vdW-DF2 predicts that the (010) face of monoclinic BiRuAs (space group P21/c) (9.7-Å-thick slab) has an E_vac − EF of 4.71 eV. GGA-PBEsol predicts that the V_Rh[0] defect (site 1 of 4) in tetragonal Rh9Fe2Mn (space group P4/mmm) (48-atom host supercell) (remark: not the ground state) has a density of states within about 0.4 eV of the Fermi energy of 1.224 states/eV per atom, a spin polarisation of the electronic states near the Fermi level of 25.00 % and a highest spin moment of any atom of 2.927 μB. r2SCAN+D3(BJ) predicts that the (010) surface of Na3BiO4 (space group P2/c) (13.4 Å film) has a calculated direct gap Eg,dir of 1.455 eV. When bulk Na3BiO4 (monoclinic, P2/c) is measured, the band gap is 2.61 eV (powder). HSE gives monoclinic V3Se2S2 (space group Cm) (remark: doubtful) a calculated energy gap of 0.00 eV. r²SCAN predicts that Ba3CaPt6Cu2 (space group R3m) has a formation energy of -0.71 eV atom⁻¹. SevenNet-0 (machine-learned potential) gives monoclinic Sn6Au3Ni2Co (space group C2/m) a modulus of rigidity (Hill average) of 24.55 GPa, a Hill-averaged Young's modulus of 67.74 GPa and a Poisson's ratio νH in the Hill approximation of 0.380. vdW-DF2 predicts that a (110) slab of NbO (thickness t ≈ 10 Å) has an E_vac − EF of 3.20 eV. r²SCAN predicts that cubic Ir6Zr2B (space group Fm-3m) has a volume per atom of 14.7 Å^3/atom. TASK predicts that the (110) face of cubic CdBa (space group Pm-3m) (14.7-Å-thick slab) has an E_vac − EF of 1.80 eV. r²SCAN predicts that the H_i[0] defect in orthorhombic Sn3Sr5 (space group Fmmm) (tin-rich, 32 atoms/cell) has a defect formation energy of -0.81 eV. r2SCAN+SOC predicts that the (001) face of triclinic GaPd8Te2 (space group P-1) (12.7-Å-thick slab) (remark: doubtful: the cells may differ in a second way, such as a distortion that only some of them made, so their differences needn't come from the stated change) has an E_vac − EF of 4.69 eV. r²SCAN predicts that a (001) slab of Nb2Ta (thickness ≈ 10 Å, Hf substituted for the outermost Nb) has an E_vac − EF of 3.51 eV.